HSE06+D3 predicts that CaB4O7 (P21/c) has a cell length a of 7.750 Å, a b of 9.846 Å, a c lattice constant of 14.329 Å and a lattice angle β of 121.51 deg.

PBE+D3 gives pyrope garnet Mg₃Al₂Si₃O₁₂ a cell length a of 11.481 Å. As measured, it has a = 11.459 Å (298 K, X-ray powder diffraction at 25 °C).

vdW-DF3-opt2 gives corundum-type V₂O₃ a cell length a of 4.812 Å and a c lattice constant of 14.253 Å. Experimentally, it has a = 4.952, c = 14.002 Å (diffraction).

revPBE predicts that NiAs-type PtSn has a cell length a of 4.206 Å and a c lattice constant of 5.534 Å. Experimentally, it has a = 4.111, c = 5.439 Å (NiAs type (B8), X-ray diffraction).

B3LYP gives Be (P63/mmc) a cell length a of 2.265 Å and a c lattice constant of 3.533 Å. Experiment gives it a = 2.286, c = 3.584 Å (c.p.h., powder, 297 K, X-ray diffraction).

PBE0 predicts that B8 Na2 O13 (No. 14) has a cell length a of 8.541 Å, a b of 17.915 Å, a c lattice constant of 6.561 Å and a lattice angle β of 94.51 deg.

RPBE predicts that AlB2-type MgB₂ has a cell length a of 3.096 Å and a c lattice constant of 3.557 Å. When it is measured, a = 3.086, c = 3.521 Å (polycrystal, 298 K, sintered 1100 C 1 h, XRD Rietveld refinement).

DFT-PBE gives rhombohedral Bi2Te3 (R-3m) a cell length a of 4.444 Å and a c lattice constant of 32.369 Å. Experiment gives it a = 4.38, c = 30.57 Å.

RPBE predicts that langbeinite Tl₂Cd₂(SO₄)₃ has a cell length a of 10.826 Å. Experiment gives it a = 10.421 Å (295 K, diffraction).

HSEsol predicts that kesterite Cu2ZnGeS4 (I-4) has a cell length a of 5.284 Å and a c lattice constant of 10.456 Å. Experimentally, it has a = 5.342, c = 10.51 Å (X-ray diffraction).

DFT-r2SCAN predicts that KCu3S2 (C2/m) has a cell length a of 14.512 Å, a b of 3.868 Å, a c lattice constant of 8.241 Å and a lattice angle β of 113.11 deg. When it is measured, a = 14.773, b = 3.946, c = 8.182 Å (single crystal, X-ray diffraction, on the paper's own axes).

BEEF-vdW predicts that minium (Pb₃O₄) has a cell length a of 9.122 Å and a c lattice constant of 6.819 Å. Experiment gives it a = 8.815, c = 6.565 Å (minium, 298 K, X-ray diffraction).